{"formula": "PtSeO4", "sg": "Cmcm", "xc": "r2SCAN+rVV10", "volume per atom [A^3/atom]": 11.7}
{"formula": "V6CrRu", "sg": "Cmmm", "xc": "BEEF-vdW", "remark": "doubtful: it includes the strain energy of another functional's geometry", "ΔE_f [eV per atom]": -0.17}
{"formula": "Zr4FeCu3", "sg": "Pmmm", "xc": "PBEsol", "N(E) within ~0.2 eV of E_F [states/eV per atom]": 1.003, "largest atomic spin magnetic moment [Bohr magnetons]": 0.364}
{"formula": "Cr2Ga", "sg": "I4/mcm", "xc": "r2SCAN", "remark": "doubtful: it relaxed to a cell whose proportions differ from the given one's by over 8%", "ΔE_f [eV per atom]": 0.37}
{"formula": "CaOF", "sg": "C2/m", "case": "(001) biaxial strain, ε_∥ = +3.6%, ε_⊥ = 0", "xc": "PBEsol+D3(BJ)-ATM", "remark": "doubtful", "orientationally averaged effective hole mass (harmonic average) [m_0]": 7.015}
{"formula": "W2TiMoSe8", "sg": "P3m1", "xc": "rev-vdW-DF2", "calculated energy band gap [eV]": 0.00}
{"formula": "LiPd2", "sg": "Fd-3m", "xc": "PBEsol", "density [g/cc]": 7.532, "avg. NN distance r_NN [Å]": 2.726, "a [Å]": 7.291, "mean Pd-site bond distance (CN = 6) [Å]": 2.578}
{"formula": "HfMo6P4", "sg": "P-6m2", "case": "at 3 GPa", "xc": "PBEsol", "N(E) within ~0.4 eV of E_F [states/eV per atom]": 0.654}
{"formula": "ScWN3", "sg": "Pmc21", "xc": "SG4", "median of the energy distribution of optical transitions [eV]": 4.537}
{"formula": "Sn2PtS6", "sg": "P-3m1", "xc": "MACE-MPA-0 (machine-learned potential)", "remark": "doubtful: it includes the strain energy of another functional's geometry", "ΔE_f [eV per atom]": -0.37}
{"formula": "Pd2AuBi4", "sg": "R-3m", "case": "at 3 gigapascals", "xc": "r2SCAN", "volume per atom [A^3/atom]": 24.3}
{"formula": "VOI", "sg": "P2/c", "xc": "PBE0", "largest atomic spin magnetic moment [Bohr magnetons]": 1.636}
{"formula": "Cs2ZrClBr5", "sg": "I4mm", "xc": "HSE06", "volume per atom [A^3/atom]": 37.8}
{"formula": "Zr4C2PO", "sg": "R-3m", "xc": "SevenNet-l3i5 (machine-learned potential)", "volume per atom [A^3/atom]": 14.4}
{"formula": "WVSTe3", "sg": "P3m1", "xc": "r2SCAN+rVV10", "net magnetic moment μ [μB/atom]": 0.16}
{"formula": "ScInSi2", "sg": "P-3m1", "xc": "HSE06", "N(E) within ~0.2 eV of E_F [states/eV per atom]": 0.223}
{"formula": "NaCu2InTiSe4", "sg": "P-42m", "xc": "HSE06", "calculated energy band gap [eV]": 1.81}
{"formula": "Eu2O2Se", "sg": "P-3m1", "case": "+4.5% [11-20] uniaxial strain", "xc": "PBEsol+SOC", "N(E) within ~0.2 eV of E_F [states/eV per atom]": 1.827, "largest atomic spin magnetic moment [Bohr magnetons]": 6.069, "magnitude of the largest atomic orbital magnetic moment [Bohr magnetons]": 0.939}
{"formula": "Zr3VN", "sg": "C2/m", "xc": "r2SCAN", "a [Å]": 7.047, "b-axis length [Å]": 9.998, "c-axis lattice parameter [Å]": 6.097, "density [g/cc]": 6.323, "avg. NN distance r_NN [Å]": 2.136, "conventional unit-cell parameter β [deg]": 124.1}
{"formula": "Ta4MoFe3", "sg": "I4/mmm", "xc": "GAM", "calculated energy band gap [eV]": 0.00}
{"formula": "NbPdSi", "sg": "Pnma", "case": "+1.2% biaxial strain parallel to (010)", "xc": "PBEsol", "calculated energy band gap [eV]": 0.00}
{"formula": "Er6In2N", "sg": "Fm-3m", "case": "on the lattice of La6In2N", "xc": "PBEsol", "remark": "doubtful", "N(E) within ~0.2 eV of E_F [states/eV per atom]": 4.250}
{"formula": "FeGaI6", "sg": "Cm", "case": "at 1 gigapascals", "xc": "rev-vdW-DF2", "largest atomic spin magnetic moment [Bohr magnetons]": 3.437}
{"formula": "cubic TiLaO3", "xc": "PET-OMat-S (machine-learned potential)", "volume per atom [A^3/atom]": 12.4, "lab value": "volume = 12.05 Å³/atom (diffraction)"}